Simulation summary

MnGeO3 (Pnma); r²SCAN; largest atomic moment 4.14 μB; magnetisation 0.00 T; lead of parallel spins over the best other order -29 meV per magnetic atom; vs measured: MnGeO3 (orthorhombic, Pbca): ordered moment 4.37 μB (for Mn, 1.1 K, Mn I site)
Cs3Ni2I7 (I4/mmm, No. 139); r²SCAN+U; largest atomic moment 1.52 μB; magnetisation 0.00 T; lead of parallel spins over the best other order -124 meV per magnetic atom
K2Fe2MoO5 (C2); r²SCAN+U; largest atomic moment 4.01 μB; magnetisation 0.47 T; lead of parallel spins over the best other order -17 meV per magnetic atom
ilmenite FeTiO3 (R-3); r²SCAN; largest atomic moment 3.51 μB; magnetisation 0.91 T; lead of parallel spins over the best other order 24 meV per magnetic atom; vs measured: ordered moment 4 μB (ilmenite, for Fe)
CeIr6B5 (P-6, No. 174); r²SCAN; largest atomic moment 0.82 μB; magnetisation 0.07 T; size of the spin polarisation at Fermi level 30 %; lead of parallel spins over the best other order 1.3 meV per magnetic atom
RbMn2I5 (C2, No. 5); r²SCAN; largest atomic moment 4.38 μB; magnetisation 0.00 T; lead of parallel spins over the best other order -40 meV per magnetic atom
perovskite CaFeO3 (Pnma, No. 62); r²SCAN; largest atomic moment 3.44 μB; magnetisation 0.00 T; lead of parallel spins over the best other order -6 meV per magnetic atom; vs measured: ordered moment 3.5 μB (for Fe, the larger of two Fe moments, in a spiral model, at 15 K, by neutron diffraction, on a powder)
FeTi3O8 (Cmmm); r²SCAN+U; largest atomic moment 3.38 μB; magnetisation 0.00 T; lead of parallel spins over the best other order -24.7 meV per magnetic atom
V2CN (R-3m, No. 166); r²SCAN; largest atomic moment 0.52 μB; magnetisation 0.00 T; size of the spin polarisation at Fermi level 0.0 %; lead of parallel spins over the best other order -6 meV per magnetic atom
FeAuSe2 (Pna21, No. 33); r²SCAN; largest atomic moment 3.44 μB; magnetisation 0.00 T; lead of parallel spins over the best other order -463 meV per magnetic atom
KTP-type KVO(PO4); r²SCAN+U (remark: the magnetic order is undecided); largest atomic moment 0.77 μB; magnetisation 0.11 T
YbP2O4Cl (Imma, No. 74); r²SCAN (remark: the magnetic order is undecided); largest atomic moment 0.88 μB; magnetisation 0.06 T; size of the spin polarisation at Fermi level 79 %; lead of parallel spins over the best other order 1 meV per magnetic atom